At the DFT-r2SCAN level, a 2D slab of PbSe (lead selenide) shows a hole mass (harmonic mean over directions) of 0.145 m_e. When unstrained ZrO2 (monoclinic, P21/c) is measured, the highest zone-centre phonon is 753 cm⁻¹ (powder, Raman spectroscopy). At the DFT-PBEsol level, rutile-type zirconia (biaxially strained by +1.2% in the (001) plane) (remark: without LO-TO splitting) shows a highest zone-center phonon of 748 cm⁻¹. Experiment gives CuAl0.5Ga0.5O2 (alloy, R-3m) a band gap of 2.84 eV (optical absorption). According to DFT-PBEsol, Cu2GaAlO4 [P-3m1] has a theoretical band gap of 1.37 eV. According to DFT-PBE, K2Al2SO3 [R-3m] has a density of 2.173 g/cm³, a mean distance to the nearest neighbour of 2.213 Å, a lattice constant a of 5.738 Å, a lattice constant c of 17.06 Å and a mean distance from the K site to its 23 nearest neighbours of 3.736 Å. According to DFT (LDA), hexagonal GeSe (germanium selenide) [P6₃mc, no. 186] has an energy relative to the rocksalt structure of 181.0 meV/atom. Experimentally, RuSi (P213) has a band gap of 0.31 eV (activated resistivity). At the DFT-HSE06 level, B20 ruthenium monosilicide shows a theoretical smallest direct gap of 0.958 eV. According to PET-OMat-S (machine-learned potential), trigonal TiMo₃Fe₈ [P3m1, no. 156] (remark: without LO-TO splitting) has a highest zone-center phonon of 368 cm⁻¹. Measurements on ZnS (P63mc) find a density of 4.084 g/cm³ (wurtzite 2H, X-ray density) and a = 3.819, c = 6.246 Å (wurtzite). At the DFT (LDA) level, wurtzite ZnS [P63mc] shows a density of 4.329 g/cm³, a mean distance to the nearest neighbour of 2.297 Å, a lattice constant a of 3.745 Å, a lattice constant c of 6.154 Å and a mean distance from the S site to its 4 nearest neighbours of 2.298 Å.